{"formula": "Sb2Se3", "case": "sheet, two layers, turned 180°, Se over a deeper Se", "xc": "PBE0@PBE", "EA [eV]": 4.5}
{"formula": "Sb2Se2Te", "case": "sheet, two layers, turned 180°, Se over Te", "xc": "DFT-LDA", "interlayer binding energy Eb of the two sheets [J m⁻²]": 0.277}
{"formula": "SnHfGeSiO8", "sg": "I-4", "case": "1:1 superlattice", "xc": "r²SCAN", "remark": "doubtful", "hole eff. mass (directional harmonic avg.) [mₑ]": 1.425}
{"formula": "CrPI", "case": "2D sheet, parallel-stacked bilayer with P in the hollow position", "xc": "DFT-LDA", "net spin moment [μB per atom]": 0.7}
{"formula": "MgSnSiGeN4", "sg": "Cm", "case": "1:1 superlattice", "xc": "GGA-PBEsol", "me* [mₑ]": 0.58}
{"formula": "Na6ZnSn2 intermetallic", "sg": "C2/m", "xc": "GGA-PBE", "length of lattice vector a [Å]": 10.14, "b-axis lattice constant [Å]": 5.500, "unit-cell edge length c [Å]": 9.389, "theoretical density [g/cm^3]": 2.824, "avg. NN distance rNN [Å]": 3.008, "interaxial angle β in the conventional cell [°]": 98.32, "experimental value": "a = 10.077, b = 5.473, c = 9.316 Å (single crystal, 293 K, single-crystal X-ray diffraction, on the paper's own axes)"}
{"formula": "ordered Sn0.25Ge0.75Se0.5S0.5", "sg": "Pm", "case": "2:2 superlattice", "xc": "GGA-PBEsol", "formation enthalpy [eV atom⁻¹]": -0.3}
{"formula": "titanium selenide (TiSe2)", "case": "2D sheet, parallel bilayer, Se-on-Se stacking", "xc": "DFT-LDA", "calculated smallest valence-to-conduction band gap at the same k-point [eV]": 0.616}
{"formula": "AlAg intermetallic", "sg": "P4/mmm", "case": "1:1 superlattice", "xc": "GGA-PBE", "theoretical density [g/cm^3]": 6.588, "avg. NN distance rNN [Å]": 2.880, "length of lattice vector a [Å]": 2.898, "unit-cell edge length c [Å]": 4.046, "mean separation ⟨d⟩ between aluminum and its 12 closest neighbors [Å]": 2.886, "mean separation ⟨d⟩ between silver and its 12 closest neighbors [Å]": 2.886}
{"formula": "PbGeC2", "sg": "P63mc", "xc": "PET-OMat-S (machine-learned potential)", "formation enthalpy [eV atom⁻¹]": 1.0}
{"formula": "sodium silver chloride (NaAgCl2)", "sg": "P4/nmm", "case": "4:4 superlattice", "xc": "PET-MAD-S 1.6+D3(BJ) (machine-learned potential)", "mean atomic volume [Å³/atom]": 21}
{"formula": "ScNbRuFe intermetallic", "sg": "P4mm", "xc": "DFT-LDA", "remark": "doubtful: it includes the strain energy of another functional's geometry", "formation enthalpy [eV atom⁻¹]": -0.4}
{"formula": "Ga3Al3As2Sb4", "sg": "Pm", "case": "1:1 superlattice", "xc": "GGA-PBE", "formation enthalpy [eV atom⁻¹]": -0.2}
{"formula": "ZrCrCN", "sg": "P3m1", "xc": "MACE-MPA-0 (machine-learned potential)", "mean atomic volume [Å³/atom]": 11}
{"formula": "ordered Hf0.5Ti0.5GeSi", "sg": "P2", "case": "2:2 superlattice", "xc": "GGA-PBE", "formation enthalpy [eV atom⁻¹]": -0.5}
{"formula": "Cu2ZnSnS4", "sg": "I-4", "xc": "MS2", "calculated E_gap [eV]": 0.3}